Compound, Symmetry, Theory, Mean atomic volume [A^3/atom], observed
Pr2(CN2)NBr, Cmmm, r2SCAN meta-GGA, 18.3, -
CaAuBi2, I4/mmm, r2SCAN+rVV10, 26.3, -
V2Ni5Ir, Pbam, r2SCAN meta-GGA, 11.5, -
RbAu2F7, C2/c, r2SCAN meta-GGA, 17.5, -
K3NaIr2O9, P63/mmc, r2SCAN meta-GGA, 14.8, -
Ti2RuRh, P4/mmm, r2SCAN meta-GGA, 14.5, -
CoPt3, Cmmm, r2SCAN meta-GGA, 14.6, CoPt3 (Pm-3m): volume 14.06 Å³/atom (diffraction)
Pd2NiSn, P4/mmm, r2SCAN meta-GGA, 14.9, -
Y2NiPtC, P4/mmm, r2SCAN meta-GGA, 17.7, -
LaPdBi2, P4/nmm, r2SCAN+rVV10, 27.1, -
Co2Mn(PO4)2, P21/c, r2SCAN+U, 12.8, -
Zn3CoFe8O16, P-4m2, r2SCAN+U, 10.8, -
La2CeAu2Zn2Si4, Immm, r2SCAN meta-GGA, 20.9, -
AgPtPuO6, P-31c, r2SCAN meta-GGA, 13.5, -
LuIrH3, Cmcm, r2SCAN meta-GGA, 9.6, -
Ca9Sn5, R-3, r2SCAN meta-GGA, 32.1, -